Simulation summary

Compound; Space group; Case; Method; Remark; Theoretical bandgap [eV]; observed
NbO4Yb; I41/amd; -; HLE17; 4f levels left out; 4.4; NbO4Yb (C2/c): optical gap = 4.9 eV (from a fit with excitons, not a Tauc plot, at room temperature, by diffuse reflectance, on a powder)
Ba2FLiO2; R-3m; -; HSE06; -; 4.2; -
Cd5MgSe4Te2; P3m1; ε = +1.6% along [11-20], all other strain components zero; LDA; doubtful: the gap is so narrow that the bands may be crossed or inverted; 0.0; -
BiCsHIn; P3m1; (0001) biaxial strain, ε = +2%; PBEsol; doubtful: the gap is so narrow that the bands may be crossed or inverted; 0.1; -
CoTa; Pmma; -; HSEsol+SOC; -; 0.0; -
Al5Rh2Ti; Cm; -0.8% [001] uniaxial strain; HSE06; -; 0.0; -
Al5Ni2Ta; I4/mmm; -; PBEsol; -; 0.0; -
B2GaN2Sb; Fmm2; -; TPSS; -; 0.0; -
SeSn2Te2; Cmc21; -0.75% [100] uniaxial strain; BEEF-vdW; -; 0.0; -
Al2MoRh3; P4/mmm; +1.5% [001] uniaxial strain; r²SCAN; -; 0.0; -
Br5C2Cl6SeTa; Cmc21; -; r2SCAN+rVV10; -; 2.1; -
Au6NbNi; P4/mmm; -; WC; -; 0.0; -
NbPt2S4Se2; C2/m; under 6 GPa pressure; HSE06+D3(BJ); -; 0.0; -
BaSn; R-3m; -; HSE12s; -; 0.0; -
Hf2NbTe6; P-31m; P-31m configuration, 33% heteroatomic pairs; MS-PBEl; -; 0.0; -
Co7Cu2Y3; R-3m; at the lattice parameters of Y3Co7Pt2; HSE06; -; 0.0; -